Calculated properties

Q: What does MACE-MPA-0 (machine-learned potential) give for rhombohedral CdInAsS (R3m, #160) (uniaxial strain ε = +1.5% along [0001])?
A: The volume is 28.3 Å³/atom.

Task: estimate the rigid-ion Morse (force field) result for trigonal TiO₂ (P3₂21, #154).
Answer: volume 19.2 Å³/atom
In experiments on TiO2 (P42/mnm), the volume is 10.40 Å³/atom (diffraction).

Task: estimate the r2SCAN+D3(BJ) result for tetragonal Ti₃Pd₂Zn (P4mm, #99).
Answer: volume 15.2 Å³/atom

Task: estimate the DFT-r2SCAN result for Al3NPAs (Imm2) (+0.5% uniaxial strain along [010]).
Answer: volume 17.1 Å³/atom

Task: estimate the DFT-HSE06 result for ε-FeSi (P213).
Answer: volume 10.5 Å³/atom

Q: What does rev-vdW-DF2 give for hexagonal MgMoN₂ (P6₃/mmc, #194) (under biaxial strain of +3% in the (101̄0) plane)?
A: The volume is 10.1 Å³/atom.
As measured, unstrained MgMoN2 (P63/mmc) has a volume of 9.68 Å³/atom (298 K, diffraction).

Q: What does r2SCAN-L give for tetragonal MgLaIrGe₂ (I4̄m2, #119)?
A: The volume is 19.7 Å³/atom.

Task: estimate the DFT-HSE06 result for cubic MgLaCuGa (F4̄3m, #216).
Answer: volume 21.7 Å³/atom

Q: What does SevenNet-l3i5 (machine-learned potential) give for rhombohedral MgZn₄Se₂Te₃ (R3m, #160) (uniaxial strain ε = +2% along [11̄00])?
A: The volume is 28.3 Å³/atom.

Q: What does HISS+SOC give for δ-YH2 (Fm-3m)?
A: The volume is 11.6 Å³/atom.
Measurements on YH2 (Fm-3m) find a volume of 12.02 Å³/atom (diffraction).

Q: What does r2SCAN-L give for rhombohedral Pd₃Mg (R3̄m, #166)?
A: The volume is 15.5 Å³/atom.

Task: estimate the r2SCAN+rVV10 result for tetragonal YAu₂ (I4/mmm, #139).
Answer: volume 20.6 Å³/atom

Q: What does rev-vdW-DF2 give for SrAuSi (I-4m2)?
A: The volume is 24.2 Å³/atom.

Task: estimate the r2SCAN+SOC result for trigonal Hf₂C (P3̄1m, #162).
Answer: volume 16.1 Å³/atom

Q: What does DFT-r2SCAN give for RaCaSeTe (R3m)?
A: The volume is 36.1 Å³/atom.

Q: What does MACE-MPA-0+D3(BJ) (machine-learned potential) give for orthorhombic Ba₃Br₂Cl₄ (Amm2, #38)?
A: The volume is 31.5 Å³/atom.